We ran HISS on La2RuPd (Amm2) and found that its D(E) averaged from about 0.2 eV below to about 0.2 eV above EF is 0.375 states/eV per atom and its average band velocity magnitude at EF is 4.597 10⁵ m/s.
We ran PET-OMAD-S (machine-learned potential) on AuGeAs₂ (#12) (remark: without LO-TO splitting) and found that its ω_max(Γ) is 221 cm-1.
When GaNbO₄ (#12) (+1.5% biaxial strain in the (010) plane) is calculated with HSE06, the calculated electronic band gap is 5.2 eV.
We ran r2SCAN+D4 on BaSrO4 (Cmmm) and found that its directionally averaged hole effective mass (harmonic mean) is 2.626 m0.
When LuScSi₂O₇ (#5) is calculated with MACE-MPA-0 (machine-learned potential), the mean atomic volume is 12 A^3/atom.
When RbCaH2F (P4/mmm) (-0.8% uniaxial strain along [100]) is calculated with DSH, the calculated smallest direct gap is 6.149 eV.
When MnIn₂ (#123) is calculated with PET-OMat-S (machine-learned potential), the ΔHf is 0.1 eV/atom.
We ran r²SCAN on MgTe (P42/mnm) and found that its mean atomic volume is 35 A^3/atom. Measurements on MgTe (P63mc) find a volume of 33.00 Å³/atom (diffraction).
When ordered MgS₀.₈Se₀.₂ (#160) is calculated with r²SCAN, the directionally averaged hole effective mass (harmonic mean) is 0.754 m0.
We ran PBEsol on YN (#194) (+1.5% shear strain between [1-100] and [11-20]) (remark: doubtful) and found that its εs is 67.
When GaAl₂N₃ (#71) is calculated with r²SCAN, the Hill-averaged shear modulus GH is 206.8 GPa, the E_Hill is 493.1 GPa, the Voigt-Reuss-Hill Poisson ratio ν_VRH is 0.192, the longitudinal sound speed in the polycrystalline material is 10.11 km s⁻¹ and the transverse sound velocity vt of the polycrystalline aggregate is 6.237 km s⁻¹.
We ran PBEsol on Li6SbAs (P4/mmm) (1 + 1 superlattice) and found that its mean atomic volume is 16 A^3/atom.
When Ga2Al3N5 (I4/mmm) is calculated with HSE06+BSE, the lowest direct exciton binding energy is 0.310 eV, the optical gap (lowest bright exciton) is 3.986 eV and the BSE refractive index at 589 nm is 2.378.
When ZnSiN₂ (#122) (-0.5% biaxial strain in the (001) plane) is calculated with r²SCAN, the E(ε) − E(0) is 0.505 meV per atom and the ⟨σ∥⟩ (tension positive) is -1.489 GPa.
We ran DD-r2SCANH on Mg2SiS4 (I-42m) and found that its calculated smallest direct gap is 6.013 eV.
When HfGeO₄ (#141) is calculated with PBEsol, the εs is 14.